Simulation summary

Calculations on an atomically thin sheet of Cu₂SO₄ (space group Fddd, no. 70) (2 layers) with rVV10 yield a me* of 0.76 m0.

With PET-OMAD-S+D3(BJ) (machine-learned potential), we obtain for an atomically thin sheet of Bi₂Te₃ (space group R3̄m, no. 166) (2 layers) a cleaving energy of 0.71 J/m2.

Calculations on an atomically thin sheet of 4H-CdI₂ (space group P6₃mc, no. 186) (3 layers) with HSE06@PBE yield a computed VBM–CBM gap of 3.09 eV. In the lab, bulk CdI2 (P63mc) shows a band gap of 3.47 eV (an indirect gap, at an unstated temperature, from the absorption edge).

With PBE+D3(BJ), we obtain for gallium on the hafnium site (site 1 of 2) in HfSeS (space group P3m1, no. 156) (1 in 8) (remark: doubtful) a net μ_spin per cell of 0.377 μ_B and a max. atomic spin moment ms of 0.034 μ_B.

With PET-OMat-S (machine-learned potential), we obtain for neutral tungsten on the aluminum site (next to 8 Al and 4 W) in WMoCuAl₅ (space group P4/mmm, no. 123) (32-atom cell, from the pure elements) an E_f of 1.43 eV.

Calculations on a (010)-oriented Ti₆CN₅ surface (space group C2/m, no. 12) (4.5 Å film) with optB88-vdW (remark: doubtful: it includes the strain energy of another functional's geometry) yield an E_surf of 3.22 J/m2.

Calculations on nitrogen on the oxygen site (site 3 of 4) in CuGaW₂O₈ (space group P2, no. 3) (12.5% N) with DFT-PBE yield a net μ_spin per cell of 1 μ_B and a max. atomic spin moment ms of 0.676 μ_B.

With DFT-PBEsol, we obtain for C substituting for N in AlN (space group F-43m) (1 in 27) a length of lattice vector a of 4.388 Å, an average distance from the dopant site to its 4 nearest neighbors of 1.949 Å and a relative change in mean atomic volume of 0.689 %.

Calculations on a (001)-oriented LiZn surface (space group Fd3̄m, no. 227) (5.9 Å film) with DFT (LDA) yield an average distance from each atom to its closest neighbor of 2.543 Å, a slab thickness between the outermost nuclei of 5.085 Å and a shortest interatomic distance of 2.472 Å.

With DFT-PBEsol, we obtain for a (101̄0)-oriented hexagonal-diamond Ge surface (space group P6₃/mmc, no. 194) (3.5 Å film, hydrogen-capped) a computed lowest direct band-gap energy E_dir of 1.403 eV.

With DFT-PBEsol, we obtain for Sc₅InN₆ (space group C2/m, no. 12) (remark: without LO-TO splitting) a maximum zone-center phonon frequency (no LO-TO splitting) of 621 1/cm.

With revPBE, we obtain for the (010) surface of Na2CdSnSe4 (space group C2/m) (8.0 Å film) a computed VBM–CBM gap of 1.61 eV.

Calculations on a (110)-oriented ordered Hf₀.₅Zr₀.₅O₂ surface (space group I4₁/a, no. 88) (5.4 Å film) with DFT-PBE yield a computed lowest direct band-gap energy E_dir of 2.928 eV.

With DFT-PBEsol, we obtain for a (100)-oriented YSc₂InN₄ surface (space group I4̄m2, no. 119) (6.9 Å film) an average distance from each atom to its closest neighbor of 2.215 Å, a slab thickness between the outermost nuclei of 4.710 Å and a shortest interatomic distance of 2.154 Å.

Calculations on a (010)-oriented Pb₂TiSnO₆ surface (space group Amm2, no. 38) (4.0 Å film) with DFT-PBE yield a valence band maximum below the vacuum level of 5.15 eV.

With DFT-PBEsol, we obtain for MgZn₂S₃ (space group Cc, no. 9) (remark: doubtful: it includes the strain energy of another functional's geometry) a ΔHf of -1.01 eV atom⁻¹.

Calculations on the (10-10) surface of ScAuGe (space group P63mc) (3.7 Å film) with DFT-PBEsol yield a density of states within about 0.2 eV of the Fermi energy of 1.157 states/eV per atom.

Calculations on zinc-blende InP (space group F-43m) with MACE-MPA-0+D3(BJ) (machine-learned potential) yield a largest normal-mode wavenumber at the simulation cell's Brillouin-zone center of 320.4 1/cm.

Calculations on Rh2SiGe (space group Pmc21) with DFT (r2SCAN) yield a density of states within about 0.2 eV of the Fermi energy of 0.346 states/eV per atom.

With r²SCAN+rVV10, we obtain for iodine on the sulfur site in Hf₂SSe₂Te (space group P3m1, no. 156) (1 in 4) (remark: doubtful) a density of states within about 0.4 eV of the Fermi energy of 0.223 states/eV per atom.

Calculations on a (112̄0)-oriented ordered InP₀.₆As₀.₄ surface (space group R3m, no. 160) (4.2 Å film) with PET-MAD-S 1.6+D3(BJ) (machine-learned potential) yield an E_surf of 0.66 J/m2.

Calculations on an atomically thin sheet of MgPbO₂ (space group P4mm, no. 99) (4 layers) with DFT (LDA) yield a valence band maximum below the vacuum level of 4.57 eV.

Calculations on a (111)-oriented delta-TiH₂ surface (space group Fm3̄m, no. 225) (5.1 Å film) with PW91 yield a density of states within about 0.2 eV of the Fermi energy of 0.694 states/eV per atom.

Calculations on nitrogen on the oxygen site (next to 1 Cd, 1 Mg and 2 Zn) in MgCdZnO₃ (space group Cmc2₁, no. 36) (16.7% N) with DFT (LDA) yield a computed electronic gap between occupied and empty levels of 0.000 eV.

With DFT-PBEsol, we obtain for a (112̄0)-oriented CSi₇ surface (space group P3m1, no. 156) (7.3 Å film) a conduction band minimum below the vacuum level of 4.54 eV.

Calculations on a (112̄0)-oriented RbLaO₂ surface (space group R3̄m, no. 166) (7.5 Å film) with DFT-PBE yield an average distance from each atom to its closest neighbor of 2.411 Å, a slab thickness between the outermost nuclei of 5.948 Å and a shortest interatomic distance of 2.240 Å.

Calculations on O substituting for N in InGaNAs (space group R3m) (1 in 7) with DFT-PBE yield an energy of substitution of -2.42 eV.

Calculations on nitrogen on the oxygen site in alpha-quartz SiO₂ (1 in 18) with DFT (r2SCAN) yield a length of lattice vector a of 4.940 Å, a unit cell dimension c of 5.433 Å, an average distance from the dopant site to its 2 nearest neighbors of 1.706 Å and a relative change in mean atomic volume of 0.834 %.

Calculations on a (100)-oriented FeCoPd surface (space group I4mm, no. 107) (7.2 Å film) with DFT-PBEsol yield a magnetic moment per atom of 1.73 μB per atom.

Calculations on a neutral Pb vacancy (8-fold site) in PbHfO3 (space group Pbam) (40-atom cell) with vdW-DF-C09 (remark: doubtful) yield a net μ_spin per cell of 0.389 μ_B and a max. atomic spin moment ms of 0.039 μ_B.

With PBE+D3(BJ), we obtain for the (11-20) surface of InAlN2 (space group P3m1) (9.9 Å film) (remark: doubtful: it includes the strain energy of another functional's geometry) an E_surf of 1.64 J/m2.

With HSE06@PBE, we obtain for a (112̄0)-oriented KO₃Cl phase II surface (space group R3m, no. 160) (11.4 Å film) a valence band maximum below the vacuum level of 7.52 eV.